Computed values

- Cs3PtH5 (P4/mbm), Ag substituting for Pt, 1 in 4: DFT (PBEsol) net spin moment of the cell 0.999 μB, largest spin moment on one atom 0.181 μB
- SrHfO3 (Cmcm), Ru substituting for Sr (4-fold site), 1 in 8: TM net spin moment of the cell 2 μB, largest spin moment on one atom 1.639 μB
- tetragonal TaCo$_2$Cu (P4/mmm), neutral antisite Cu on the Co sublattice (CuCo), supercell of 32 atoms: DFT (r2SCAN) mean outward shift of the defect site's first shell of neighbours 0.018 Å, largest shift of a host atom 0.069 Å
- hexagonal Ba$_3$Ga$_5$ (P6$_3$/mmc), Y on the Ba site (YBa) (18-fold site), 1 of 12 replaced: hybrid DFT (HSE06) density of states within about 0.4 eV of the Fermi level 0.332 states/eV per atom
- BeGeN2 (Pna21): optB86b-vdW calculated smallest direct gap 3.704 eV [lab value: BeGeN2 (Pmc21): band gap = 4.9 eV (powder, diffuse reflectance)]
- CdHgSeTe (R3m), (11-20) surface, 6.7 Å film: DFT (PBEsol) calculated band gap 0.9 eV
- Ni2AuGa, (100) film, about 9 Å thick (on the ordered crystal's own axes), with Pt for the outermost Ni: DFT (PBEsol) density of states within about 0.2 eV of the Fermi level 0.513 states/eV per atom
- tetragonal TiV$_5$Sb$_2$ (P-4m2), neutral antisite Ti on the vanadium sublattice (Ti$_\text{V}$) (site 1 of 2), supercell of 32 atoms: BLYP density of states within about 0.4 eV of the Fermi level 1.191 states/eV per atom
- Y2Pd5Si2 (P4/mmm), Ge substituting for Si, 1 in 8: DFT (r2SCAN) density of states within about 0.4 eV of the Fermi level 0.326 states/eV per atom
- orthorhombic Zn$_2$GaNO$_2$ (Cmc2$_1$), Cd on the Ga site (CdGa), 1 of 6 replaced: GW (G0W0 from r2SCAN) calculated widest gap near the Fermi level 0.690 eV
- tetragonal ordered Mg$_{0.5}$Zn$_{0.5}$Sc (P4/mmm): HISS (remark: doubtful) mean Fermi velocity 3.518 10⁵ m/s
- WPd12 (Im-3): DFT (r2SCAN) lattice constant a 7.384 Å